Computed values

* orthorhombic CsRbLi2Zn2O4 [C222, No. 21]: r2SCAN mean electronic relative permittivity 3.417, long-wavelength refractive index (mean over directions) 1.849
* cubic ScAlF6 [Fm-3m, No. 225]: LDA volume 13 Å³ per atom
* BC8 silicon, -0.8% (001) biaxial strain: B1WC volume 18 Å³ per atom [experimental value: unstrained Si (Ia-3): volume 18.26 Å³/atom (diffraction)]
* Ba2HfMnO6 [Fm-3m]: HISS (remark: not the ground state; without LO-TO splitting) highest zone-center phonon frequency 794 cm⁻¹
* cubic TiCo4Ga [F-43m, No. 216]: SevenNet-0 (machine-learned potential) volume 12 Å³ per atom
* rhombohedral In2BiSe [R-3m, No. 166], lattice fixed to that of In2BiTe: HSE06 density of states within about 0.2 eV of the Fermi level 0.368 states/eV per atom, mean Fermi velocity 9.593 10⁵ m/s
* rhombohedral MgCd3S2Se2 [R-3m, No. 166]: PET-OMAD-S (machine-learned potential) formation energy -0.7 eV per atom
* SnSb2S2Te2 [R3m]: r²SCAN+rVV10 volume 28 Å³ per atom
* tetragonal Rh5Zn [P4/mmm, No. 123], +0.8% (001) biaxial strain: HSE06 lowest optical phonon at the zone centre (negative if imaginary) 90.04 cm⁻¹
* SrPd5 [P6/mmm]: r²SCAN+rVV10 density of states within about 0.2 eV of the Fermi level 0.876 states/eV per atom
* tetragonal FeCuO [P4/nmm, No. 129]: LDA+U (remark: not the ground state) net magnetic moment 1.4 μB per atom
* B27 titanium monosilicide, +1% equibiaxial strain in (001), other strain components zero: HSE06 density of states within about 0.2 eV of the Fermi level 0.185 states/eV per atom
* cubic AlTe (aluminum monotelluride) [Fm-3m, No. 225], uniaxial strain ε = -0.75% along [001]: PBEsol volume 24 Å³ per atom
* cubic CaGa3 [Pm-3m, No. 221]: PBEsol lowest optical phonon at the zone centre (negative if imaginary) 75.36 cm⁻¹
* monoclinic CrGaV2O8 [C2/m, No. 12]: SevenNet-l3i5 (machine-learned potential) (remark: without LO-TO splitting) highest zone-center phonon frequency 889 cm⁻¹
* rhombohedral Zn4SSe2Te [R3m, No. 160]: TM calculated band gap 0.0 eV
* tetragonal HfPtPdCu [I-4m2, No. 119]: rMS-RPBEl volume 15 Å³ per atom
* chalcopyrite AgGaS2 [I-42d], -3% biaxial strain in the (001) plane: PBEsol (remark: without LO-TO splitting) highest zone-center phonon frequency 362 cm⁻¹ [experimental value: unstrained AgGaS2 (I-42d): highest zone-centre phonon 368 cm⁻¹ (a transverse E mode)]
* rhombohedral In6GaSb7 [R3m, No. 160]: PET-MAD-S 1.6 (machine-learned potential) bulk modulus 44 GPa
* VTa3 [P4/mmm], on the lattice of VW3: HSE06 calculated band gap 0.0 eV
* tetragonal Ba4CuZn [P4/mmm, No. 123]: r2SCAN volume 42 Å³ per atom
* trigonal NbWMo4 [P3m1, No. 156]: BEEF-vdW volume 16 Å³ per atom
* orthorhombic MgO2 (magnesium peroxide) [Cmcm, No. 63]: HSE06+BSE binding energy of the lowest direct exciton 3.235 eV, energy of the lowest bright exciton 4.073 eV
* monoclinic Bi2Sn2O7 (bismuth stannate) [C2/m, No. 12]: r²SCAN+D3(BJ)-ATM formation energy -1.5 eV per atom